Simulation summary

* VAsO5 (P-1): DFT (LDA) (remark: doubtful) effective mass of electrons 5.39 m₀
* tetragonal Ge$_{5}$Si$_{4}$Sn (I$\bar{4}$), under uniaxial strain of +1.6% in the [001] direction, other dimensions fixed: GFN1-xTB (tight binding) calculated band gap 0.4 eV
* L12 CdPt$_{3}$, lattice parameters set to MnPt$_{3}$ values: MACE-MPA-0 (machine-learned potential) aggregate compressional wave velocity V$_{P}$ 4.490 km s⁻¹, polycrystalline transverse sound velocity 2.116 km s⁻¹, θ$_{D}$ from the mean sound velocity 286.4 K
* monoclinic Mo$_{4}$SeTe$_{7}$ (Pm): GLLB-SC calculated band gap 1.1 eV
* tetragonal HfN$_{5}$V$_{4}$ (I4/m): WC (remark: doubtful: it includes the strain energy of another functional's geometry) formation energy from the elements -1.3 eV per atom
* tetragonal CoCuPt (I4mm): DFT-r2SCAN average DOS within approximately ±0.2 eV of the Fermi level 0.550 states/eV per atom, ⟨v$_{F}$⟩ 4.584 10⁵ m/s, electron spin polarization in an energy window around E$_{F}$ -43.60 %, largest single-site spin moment (m$_{max}$) 2.088 Bohr magnetons
* trigonal HgSe$_{2}$Zn (P3m1), external pressure of 3 GPa: DFT-HSE06 calculated direct gap E$_{g}$,dir 0.690 eV
* rhombohedral InSbSe$_{2}$Te (R3m): DFT (LDA) calculated direct gap E$_{g}$,dir 0.871 eV
* rhombohedral CGeTa$_{2}$ (R$\bar{3}$m), lattice parameters set to Ta$_{2}$CSi values: DFT-PBEsol average DOS within approximately ±0.2 eV of the Fermi level 0.559 states/eV per atom, ⟨v$_{F}$⟩ 5.813 10⁵ m/s
* orthorhombic O$_{9}$Pb$_{3}$Ti$_{2}$Zr (Pmm2), under biaxial strain of +2% in the (100) plane, other dimensions fixed: DFT-r2SCAN calculated direct gap E$_{g}$,dir 2.667 eV
* trigonal AuCuSn$_{2}$ (P$\bar{3}$1m): PET-OMat-S (machine-learned potential) cell volume per atom 22 Å3/atom
* Mg3PAs (Pmm2), +1% biaxial strain in the (001) plane: DFT-PBEsol cell volume per atom 23 Å3/atom
* L10 CuNi (P4/mmm): DFT-PBE ⟨v$_{F}$⟩ 2.812 10⁵ m/s
* BaSrZrTiO6 (I-4): DFT-PBEsol effective mass of electrons 0.65 m₀
* monoclinic CGe$_{3}$Si$_{8}$ (Cm), under uniaxial strain of -3% in the [100] direction: DFT-r2SCAN longest C–neighbour distance in the first coordination sphere 2.137 Å, average transverse strain 0.740 %
* hexagonal close-packed Nb: DFT-PBEsol cell volume per atom 18 Å3/atom; vs measured: Nb (Im-3m): volume = 18.56 Å³/atom (diffraction)
* AlBNAs (P-6m2): DFT (LDA) (remark: doubtful) directionally averaged hole effective mass (harmonic mean) 0.222 m₀
* GeSi3O8 (C2): mBJ calculated direct gap E$_{g}$,dir 7.229 eV
* trigonal In$_{4}$O$_{7}$V$_{2}$ (P$\bar{3}$m1): DFT-PBE lowest optical phonon frequency at Γ (imaginary shown as negative) -26.22 cm-1
* monoclinic CoNi$_{2}$PtSi$_{4}$ (P2$_{1}$/m): revPBE average DOS within approximately ±0.4 eV of the Fermi level 0.306 states/eV per atom
* cubic ITl (Fm$\bar{3}$m): DFT-PBEsol Hill shear modulus 7.40 GPa, aggregate Young's modulus Y (VRH) 19.55 GPa, elastic constant C$_{11}$ 47.42 GPa, elastic constant C$_{12}$ 3.68 GPa, elastic constant C$_{44}$ 2.83 GPa
* MoRu (P-6m2), +2.4% biaxial strain in the (0001) plane, other dimensions held: DFT (LDA) calculated band gap 0.0 eV; vs measured: unstrained Mo0.5Ru0.5 (alloy): band gap = 0 eV (a metal, no gap)
* tetragonal Cl$_{4}$INa$_{5}$ (P4/mmm): PET-OMAD-S (machine-learned potential) formation energy from the elements -1.6 eV per atom
* rhombohedral SiSn (R3m): DFT-PBEsol effective mass of electrons 0.12 m₀